Calculated properties

As measured, HfO2 (P21/c) at ambient pressure has a volume of 11.53 Å³/atom (diffraction). With LDA, we obtain for m-HfO2 (at 2 GPa) a volume of 11 Å³ per atom.
With TPSS, we obtain for Br2Cl2Cs2Pt (Pmm2) (-1% biaxial strain parallel to (001)) a calculated band gap of 2.0 eV.